We ran LDA on the F6GaNb (001) surface in No. 225 (slab thickness = 9.0 Å) and found that its ionization potential is 7.74 eV.
We ran r²SCAN on Os4S3Sb4Te in No. 1 (remark: doubtful) and found that its electron effective mass m* is 0.75 mₑ.
When alpha-NaS2Sb is calculated with HSEsol, the theoretical minimum direct band gap is 1.547 eV. Measurements on NaS2Sb (alloy, Fm-3m) find a smallest direct gap of 2.0 eV (film, optical absorption).
When Ga2O7Ti2 in No. 14 is calculated with SOGGA, the theoretical width of the largest electronic gap close to EF is 3.423 eV and the theoretical electronic gap between occupied and empty levels is 3.423 eV.
We ran r2SCAN+rVV10 on Ir2O6Y in No. 162 and found that its net spin moment is 0.33 μ_B/atom.
When NiRhTa in No. 5 is calculated with MACE-MPA-0 (machine-learned potential) (remark: doubtful), the atomic volume is 14.4 Å3/atom.
When the GeSi5 (010) surface in No. 11 (slab thickness 3.9 Å, H-passivated) is calculated with HSE, the theoretical band gap is 2.84 eV.
We ran rVV10 on a neutral S monovacancy (site 3 of 5) in Hf5S5Se3Te2 in No. 8 (30-atom cell, chemical potentials of the pure elements) and found that its E_form is 4.23 eV.
We ran r²SCAN on an Ir substitutional on Pt in Al3NiPt in No. 156 (substituted fraction x = 1/6) and found that its lattice parameter a is 4.112 Å, its lattice parameter c is 5.037 Å, its mean dopant–neighbour distance over the 11 closest atoms is 2.608 Å and its atomic volume change ΔΩ/Ω0 is -0.148 %.
When CoGeZr2 in No. 11 is calculated with r²SCAN, the smallest interatomic separation is 2.476 Å.
When a neutral Au monovacancy (4-fold site) in AlAu2CaGa in No. 129 (30-atom supercell) is calculated with HSE, the density of states within about 0.4 eV of the Fermi energy is 0.363 states/eV per atom.
When a Cu substitutional on Ir (site 1 of 4) in HfIr9Sc2 in No. 123 (substituted fraction x = 1/18) is calculated with r2SCAN+rVV10, the substitutional energy is 0.67 eV.
When a neutral Ti monovacancy (site 1 of 2) in ordered Zr0.2Ti0.8Se2 in No. 164 (45-atom supercell) is calculated with r²SCAN, the density of states within about 0.4 eV of the Fermi energy is 0.374 states/eV per atom.
We ran GGA-PBEsol on the Ir3Rh (100) surface in No. 139 (slab thickness = 9.5 Å) and found that its workfunction is 5.55 eV.
We ran GGA-PBEsol on K2InGaTe4 in I-4 and found that its atomic volume is 37.0 Å3/atom.
When wurtz-stannite Ag2CdS4Si is calculated with HSE, the theoretical width of the largest electronic gap close to EF is 2.205 eV and the theoretical electronic gap between occupied and empty levels is 2.205 eV. In experiments on Ag2CdS4Si (Pmn21), the band gap is 2.56 eV (powder, diffuse reflectance).
When Sb substituting for Se (4-fold site) in CaY2Se4 in P2/m (1 in 16) is calculated with HSE, the lattice parameter a is 7.092 Å, the unit cell dimension b is 4.111 Å, the lattice parameter c is 7.283 Å, the mean dopant–neighbour distance over the 4 closest atoms is 3.125 Å and the atomic volume change ΔΩ/Ω0 is 1.059 %.
When ordered Ga0.625Al0.375P in No. 8 is calculated with LMBJ, the theoretical width of the largest electronic gap close to EF is 2.350 eV and the theoretical electronic gap between occupied and empty levels is 2.350 eV.
We ran GGA-PBEsol on a Li substitutional on Hg in CdHgSe4Zn2 in No. 25 (substituted fraction x = 1/4) and found that its theoretical width of the largest electronic gap close to EF is 0.611 eV and its theoretical electronic gap between occupied and empty levels is 0.000 eV.
We ran mTASK on the MgO4S (110) surface in No. 141 (slab thickness = 4.7 Å) and found that its ionization potential is 8.30 eV.
When Ag4Hf3W4Zr in No. 107 is calculated with r2SCAN+SOC, the density of states within about 0.4 eV of the Fermi energy is 0.462 states/eV per atom.
We ran WC on Cs2F5Zn in No. 123 and found that its density of states within about 0.4 eV of the Fermi energy is 0.575 states/eV per atom.
We ran r²SCAN on Au5Ta in No. 38 and found that its lattice parameter a is 4.826 Å, its unit cell dimension b is 2.832 Å and its lattice parameter c is 15.32 Å.
We ran HISS on Sc4CSe3 in Cmmm and found that its density of states within about 0.4 eV of the Fermi energy is 0.248 states/eV per atom, its G_VRH is 71.45 GPa, its Young's modulus E in the Hill approximation is 173.8 GPa, its ν_VRH is 0.217, its polycrystalline longitudinal elastic wave velocity vl is 6.366 km/s and its transverse elastic wave velocity in the polycrystal is 3.829 km/s.